{"compound": "Ta3Sb2", "space_group": "R-3m", "method": "MACE-MPA-0 (machine-learned potential)", "single-crystal elastic constant C11 [GPa]": 193.5, "single-crystal elastic constant C12 [GPa]": 136.6, "single-crystal elastic constant C13 [GPa]": 83.95, "single-crystal elastic constant C33 [GPa]": 159.1, "single-crystal elastic constant C44 [GPa]": 8.63}
{"compound": "monoclinic Ca1 In1 Zn1", "space_group": "C2/m", "method": "WC", "average volume per atom [Å3/atom]": 22.9}
{"compound": "orthorhombic Al1 As3 Ga3 P1", "space_group": "Pmm2", "system": "(001) in-plane biaxial strain of +1.5%, no out-of-plane cell relaxation", "method": "PBEsol", "remark": "doubtful", "one-third of the trace of the high-frequency dielectric tensor": 12.34, "long-wavelength index of refraction (isotropic average)": 3.513}
{"compound": "orthorhombic Ba₂In₂O₅", "system": "under uniaxial strain of +2.4% in the [100] direction, other dimensions fixed", "method": "r2SCAN", "mean NN distance [Å]": 2.230, "d_min(In–first shell) [Å]": 2.062, "longest In–neighbour distance in the first coordination sphere [Å]": 2.379}
{"compound": "tetragonal As1 Ga2 In1 P2", "space_group": "I4̄m2", "method": "PBEsol", "average volume per atom [Å3/atom]": 22.6}
{"compound": "Cd3Se2Te", "space_group": "P3m1", "system": "+3% biaxial strain in the (0001) plane, other dimensions held", "method": "HSE06", "lowest zone-center optical phonon frequency (negative if imaginary) [cm-1]": 21.88}
{"compound": "monoclinic Ag4 Ca1 Sr5 Zn2", "space_group": "C2/m", "method": "LDA", "average volume per atom [Å3/atom]": 25.8}
{"compound": "Ga7P3AsSb3", "space_group": "R3m", "method": "PET-MAD-S 1.6+D3(BJ) (machine-learned potential)", "bulk modulus B0 [GPa]": 64}
{"compound": "monoclinic Al3 Bi3 Cd2 Te3 Zn1", "space_group": "Cm", "method": "AM05", "remark": "doubtful: it includes the strain energy of another functional's geometry", "formation energy [eV/atom]": -0.09}
{"compound": "spinel CdGa2O4", "space_group": "Fd-3m", "method": "r2SCAN", "remark": "without LO-TO splitting", "highest-frequency Γ mode without LO–TO splitting [cm-1]": 720}
{"compound": "orthorhombic Au5 W1", "space_group": "Cmmm", "method": "PBEsol", "average volume per atom [Å3/atom]": 16.8}
{"compound": "cubic Mn", "space_group": "Fm3̄m", "lab value": "Mn (A12, I-43m): longitudinal speed of sound 5560 m/s, transverse speed of sound 3280 m/s; Mn (I-43m): Debye temperature 420 K (calorimetric, fit at T near theta/2); Mn (cubic): Poisson's ratio 0.24", "method": "r2SCAN", "frequency of the highest optical mode at Γ in the computed cell [cm-1]": 269.3, "Poisson's ratio (Voigt–Reuss–Hill average)": 0.311, "isotropic aggregate VP [km/s]": 7.466, "transverse sound velocity vt of the polycrystalline aggregate [km/s]": 3.910, "Debye temperature derived from elastic moduli [K]": 595.4}
{"compound": "Pb2Sn2S3Se", "space_group": "R-3m", "system": "-4.5% uniaxial strain along [0001]", "method": "r2SCAN", "average lateral strain [%]": 1.577}
{"compound": "tetragonal Mo1 Ru1 V2", "space_group": "P4/mmm", "method": "r2SCAN", "D(E) averaged from about 0.2 eV below to about 0.2 eV above EF [states/eV per atom]": 0.450, "Fermi-surface average of vF [10⁵ m/s]": 4.738}
{"compound": "tetragonal Au3 Cd1 Zr2", "space_group": "P4/mmm", "method": "PET-OMAD-S (machine-learned potential)", "average volume per atom [Å3/atom]": 18.7}
{"compound": "tetragonal As2 La1 Ni1 Ti1", "space_group": "I4̄m2", "method": "SCAN", "D(E) averaged from about 0.2 eV below to about 0.2 eV above EF [states/eV per atom]": 0.944}
{"compound": "tetragonal Mo5 V3", "space_group": "P4/mmm", "method": "r2SCAN", "lattice constant a [Å]": 3.085, "c [Å]": 12.32, "theoretical density [g/cc]": 8.963, "mean NN distance [Å]": 2.665}
{"compound": "15R-ZnS", "system": "under uniaxial strain of +3.6% in the [112̄0] direction, other dimensions fixed", "lab value": "unstrained ZnS (zincblende, F-43m): band gap 3.8 eV (direct)", "method": "HSE12s", "calculated lowest direct bandgap [eV]": 3.388}
{"compound": "cubic Rh1 Te1 Y1", "space_group": "F4̄3m", "method": "r2SCAN", "single-crystal elastic constant C44 [GPa]": 45.76, "Poisson's ratio (Voigt–Reuss–Hill average)": 0.300, "isotropic aggregate VP [km/s]": 4.708, "transverse sound velocity vt of the polycrystalline aggregate [km/s]": 2.515, "Debye temperature derived from elastic moduli [K]": 294.4}
{"compound": "trigonal Be3 S5 Se1 Zn3", "space_group": "P3m1", "system": "(0001) in-plane biaxial strain of +1%", "method": "PBEsol", "lowest zone-center optical phonon frequency (negative if imaginary) [cm-1]": 46.26, "one-third of the trace of the high-frequency dielectric tensor": 5.881, "long-wavelength index of refraction (isotropic average)": 2.425, "extraordinary minus ordinary refractive index": 0.021}
{"compound": "orthorhombic Hf1 O6 Pb2 Ti1", "space_group": "Imm2", "method": "PBEsol", "transverse sound velocity vt of the polycrystalline aggregate [km/s]": 2.364, "Debye temperature derived from elastic moduli [K]": 326.7}
{"compound": "tetragonal Hf2 N1 Ti1 V1", "space_group": "P4/mmm", "method": "HSE06", "average volume per atom [Å3/atom]": 15.9}
{"compound": "hexagonal Cs1 S2 Sc1", "space_group": "P6₃/mmc", "method": "r2SCAN", "lowest zone-center optical phonon frequency (negative if imaginary) [cm-1]": 48.87, "one-third of the trace of the high-frequency dielectric tensor": 5.318, "long-wavelength index of refraction (isotropic average)": 2.306, "extraordinary minus ordinary refractive index": -0.198}
{"compound": "CdIn2S4", "space_group": "I-42m", "lab value": "CdIn2S4 (thiospinel, Fd-3m): band gap 2.3 eV (powder, UV-vis/NIR diffuse reflectance)", "method": "PBE0+SOC", "calculated E_gap [eV]": 3.00}